Simulation summary

r2SCAN predicts that Ag3Cl4 (Pm-3m) has a magnetic moment of 0.00 μB/atom.

PBEsol predicts that Li2MoOsAl4 (P4/mmm) has a ρ of 6.06 g/cm3 and a density of states at the Fermi level of 0.46 per eV per atom.

PBEsol gives YRh2 (Fd-3m) a mean atomic volume of 17.2 Å³ per atom. Measurements on it find a volume of 17.56 Å³/atom (diffraction).

r2SCAN+rVV10 predicts that WS4 (Cm) has a formation energy from the elements of -0.50 eV/atom.

r2SCAN gives CsHfF5 (C2/m) a ρ of 5.30 g/cm3 and a decomposition energy ΔEd (compound minus competing phases) of 76 meV/atom.

r2SCAN predicts that anhydrous calcium sulfate (I4_1/amd) has a mean atomic volume of 12.4 Å³ per atom. In the lab, CaSO4 (Cmcm) shows a volume of 12.73 Å³/atom (diffraction).

r2SCAN predicts that Zr2SbN (P6_3/mmc) has a ρ of 7.55 g/cm3, a cohesive energy of 5.92 eV/atom and a density of states at the Fermi level of 0.392 per eV per atom.

r2SCAN+rVV10 gives Ba2MgMoO6 (Fm-3m) a magnetic moment of 0.00 μB/atom.

r2SCAN, of the electrons alone, at long wavelengths gives dipotassium tetrabromozincate (P2_1) a birefringence of 0.009 and a RI of 1.675.

r2SCAN gives Li3BrCl2 (P-3m1) a ρ of 2.63 g/cm3, a decomposition energy ΔEd (compound minus competing phases) of 11 meV/atom and a cohesive energy of 3.39 eV/atom.

GLLB-SC gives WTeO5 (P21) a theoretical ΔEg (smallest vertical gap minus band gap, GLLB-SC) of 0.02 eV.

r2SCAN gives scheelite samarium orthovanadate a formation energy from the elements of -3.26 eV/atom.

r2SCAN+D4 predicts that LuSeCl (Pmmn) (remark: without LO-TO splitting) has a top zone-centre optical mode of 250 cm-1.

HSE06+D3 predicts that CsPb2Br5 (Cmmm) has a formation energy from the elements of -1.21 eV/atom.

vdW-DF-cx predicts that Sn4Sb2Se (R-3m) has a mean atomic volume of 28.4 Å³ per atom.

r2SCAN gives TlTeO2F (Cm) a formation energy from the elements of -1.29 eV/atom.

r2SCAN gives LiAl3 (I4/mmm) a mean atomic volume of 16.1 Å³ per atom.

r2SCAN+rVV10 predicts that Na2Li2CaP2 (R-3m) has a theoretical Kane energy parameter of the lowest vertical band-to-band transition of 2.31 eV and a theoretical offset of the absorption edge above Eg of 0.52 eV.

r2SCAN gives Li4Zn3Ge (P-4m2) a hyperbolic bandwidth of 0.00 eV, a chroma √(a*² + b*²) of 18, a CIE 1976 lightness (L*) of 67, an a* (CIE 1976 L*a*b*) of 18, a CIELAB b* of -5 and a smallest principal plasma frequency ħω_p of 5.39 eV.

r2SCAN+rVV10 predicts that BiTeCl (Pnma) has a magnetic moment of 0.00 μB/atom.

HSE06 predicts that ScIn(PO4)2 (I-4m2) has a theoretical direct gap Eg^dir of 5.95 eV.

r2SCAN+rVV10 predicts that LiBaLaCl6 (P3) has a mean atomic volume of 24.7 Å³ per atom.

HSE06 predicts that BiI2Br (C2/m) has a theoretical band gap Eg of 2.40 eV.

r2SCAN+rVV10 gives Na2SrSbH (P4/mbm) a formation energy from the elements of -0.72 eV/atom.

r2SCAN gives Th4Si3As (Pm-3m) a resistivity ρ at 300 K of 31.3 uOhm cm.

r2SCAN gives Mn2ON (P4/mmm) a magnetic moment of 0.00 μB/atom.

DD-r2SCANH with spin-orbit coupling predicts that Al4As2O9 (Pbam) has a theoretical band gap Eg of 6.60 eV.

r2SCAN predicts that NbAlB2 (P-6m2) has a formation energy from the elements of -0.41 eV/atom.

r2SCAN+rVV10 gives RbB2F7 (P1) a lowest zone-center optical phonon frequency of 37 cm-1 and a wavenumber of the highest vibrational mode at the Brillouin zone center with TO–LO splitting of 1333 cm-1.

r2SCAN gives RbBeBr3 (R3m) a mean atomic volume of 33.8 Å³ per atom.

r2SCAN+rVV10 gives LaCo2B2 (I4/mmm) a magnetic moment of 0.00 μB/atom.

r2SCAN gives Li2SO4·H2O (P1) a modulus of elasticity in shear of 20 GPa and an elastic modulus of 51.7 GPa.